Simulation summary

In2Hf2O7 (space group C2/m) by PET-OMat-S (machine-learned potential) -> volume 15.5 Å³ per atom
ordered W0.5Mo0.5O3 (space group P4/mmm), under 4 GPa by PET-OMAD-S (machine-learned potential) -> volume 13.5 Å³ per atom
low-temperature monoclinic barium bismuthate (space group P2_1/c) by MACE-MPA-0 (machine-learned potential) -> volume 17.2 Å³ per atom; vs experimental value: volume 16.36 Å³/atom (diffraction)
InGaO3 (space group Cm), +1.6% [001] uniaxial strain by CHGNet 0.3.0 (machine-learned potential) -> volume 12.6 Å³ per atom; vs experimental value: unstrained InGaO3 (P63/mmc): volume 11.42 Å³/atom (diffraction)
HfNb3C2N2 (space group P-6m2) by DFT-r2SCAN -> volume 11.2 Å³ per atom
ordered Sc0.8In0.2N (space group R-3m) by DFT-PBEsol -> volume 11.5 Å³ per atom
SnSi4C5 (space group R3m) by DFT-PBEsol -> volume 11.4 Å³ per atom
YHfN2 (space group P4/mmm) by DFT-PBEsol -> volume 12.6 Å³ per atom